Calculated properties

monoclinic Cs2Se2O5 in C2/c by r²SCAN+rVV10 => volume 21.9 Å³ per atom
CdCl2-type CdBr2 in R-3m by r²SCAN+D4 => volume 29.3 Å³ per atom
monoclinic RbAg3Nb4O12 in Pm by r2SCAN => volume 12.7 Å³ per atom
Ge2Sb2Se3S2 in Cm by optB86b-vdW => volume 24.0 Å³ per atom
orthorhombic ScHICl in Cmc2_1 by HSE06+D3 => volume 19.3 Å³ per atom
trigonal NaAcCu2Sb2 in P-3m1 by r2SCAN => volume 25.1 Å³ per atom
tetragonal BaSrAl8 in P4/mmm by r2SCAN => volume 22.9 Å³ per atom
cubic Ta2MoTc in Fm-3m by r2SCAN => volume 16.3 Å³ per atom
NaSrNiGe in Cmcm by r2SCAN => volume 29.1 Å³ per atom
Li2CuTaO4 in P2/c by r2SCAN => volume 10.6 Å³ per atom
orthorhombic Al5AsO9 in Cmc2_1 by r2SCAN => volume 11.4 Å³ per atom
V2O5 in Cc by r²SCAN+rVV10 => volume 12.8 Å³ per atom; vs experiment: V2O5 (Pmmn): volume = 12.80 Å³/atom (292 K, diffraction)
LuRe2Si2 in I4/mmm by r2SCAN => volume 16.6 Å³ per atom
wolframite-type ZnWO4 by r2SCAN => volume 11.0 Å³ per atom; vs experiment: volume = 11.07 Å³/atom (293 K, diffraction)
monoclinic LiLa2TaO6 in P2_1/c by r2SCAN => volume 12.9 Å³ per atom
orthorhombic ZnSnP2 in Pmc2_1 by HSE06 => volume 22.8 Å³ per atom
tetragonal Cs2VOF5 in I4mm by r2SCAN => volume 20.1 Å³ per atom
rhombohedral BiCuBr in R-3m by r²SCAN+rVV10 => volume 27.8 Å³ per atom
monoclinic Li2SbAs in P2_1/c by r2SCAN => volume 21.0 Å³ per atom
cubic LiRuCuSi in F-43m by r2SCAN => volume 11.6 Å³ per atom
RaGeO3 in C2/c by r²SCAN+rVV10 => volume 19.2 Å³ per atom
orthorhombic Ba2CdAs2 in Cmc2_1 by r²SCAN+rVV10 => volume 32.3 Å³ per atom; vs experiment: volume = 32.18 Å³/atom (150 K, diffraction)
Tl2IF in R-3m by r²SCAN+rVV10 => volume 29.3 Å³ per atom
monoclinic Ba2Cu2ZrS5 in C2/m by r²SCAN+rVV10 => volume 21.9 Å³ per atom